Computed values

| Compound | Symmetry | Case | Theory | Remark | Result | experimental value |
|---|---|---|---|---|---|---|
| Mg₂O₇SrZr₂ | Imm2, No. 44 | - | DFT (r2SCAN) | - | hole mass (harmonic mean over directions) 1.634 m_e | - |
| Ga₂MgS₄ | P4̄2m, No. 111 | - | PET-OMat-S (machine-learned potential) | - | volume 22.5 Å³ per atom | Ga2MgS4 (C2/c): volume = 20.81 Å³/atom (diffraction) |
| Cl₆RaSn | R3̄, No. 148 | - | rev-vdW-DF2 | doubtful: it includes the strain energy of another functional's geometry | energy of formation -1.72 eV per atom | - |
| GeHf₂O₈Si | C222, No. 21 | - | GW (G₀W₀@PBEsol) | - | calculated smallest direct gap 5.525 eV | - |
| S₂Se₄SnZr₂ | P3m1, No. 156 | uniaxial [112̄0] strain of +2.4% | rVV10 | - | volume 25.6 Å³ per atom | - |
| PbSTe₃Zn₃ | R3m, No. 160 | fixed HgZn₃STe₃ cell | hybrid DFT (HSE06) | - | calculated smallest direct gap 1.412 eV | - |
| Ba₃CaClSbTe₂ | Immm, No. 71 | - | hybrid DFT (HSE06) | - | volume 39.7 Å³ per atom | - |
| AuCuNa₂Se₂ | C2/m, No. 12 | - | DFT (PBEsol) | - | volume 25.1 Å³ per atom | - |
| WNiB | Cmcm | - | BEEF-vdW | doubtful: it includes the strain energy of another functional's geometry | energy of formation -0.28 eV per atom | - |
| TiV₃ | P4/mmm, No. 123 | - | AM05+SOC | - | density of states within about 0.2 eV of the Fermi level 2.021 states/eV per atom | - |
| Ga3AlAs2Sb2 | Pmm2 | - | M06 | - | calculated band gap 1.47 eV | - |
| Sc2Pt4Cu2B | I4/mmm | - | MS1 | doubtful: it includes the strain energy of another functional's geometry | energy of formation -0.76 eV per atom | - |
| LaO₆PbSb | P312, No. 149 | - | PET-MAD-S 1.6 (machine-learned potential) | - | elastic constant C44 56.50 GPa; Poisson's ratio (Hill average) 0.321; longitudinal speed of sound in a polycrystal 5.263 km/s; transverse speed of sound in a polycrystal 2.703 km/s; elastic Debye temperature 366.0 K | - |
| MgO₃Si | C2/m, No. 12 | biaxial ε_∥ = +0.8%, (001) plane | DFT (PBEsol) | - | energy relative to the unstrained cell 1.005 meV/atom; mean in-plane stress, positive in tension 2.356 GPa | - |
| LiNbO3-type LiO₃Ta | - | biaxial ε_∥ = +4.5%, (0001) plane | PET-OMat-S+D3(BJ) (machine-learned potential) | - | volume 11.2 Å³ per atom | unstrained LiO3Ta (R3c): volume = 10.56 Å³/atom (diffraction) |
| AgP3O6 | P2/m | - | DFT (PBEsol) | - | mean distance from the P site to its first shell of neighbours 2.156 Å | - |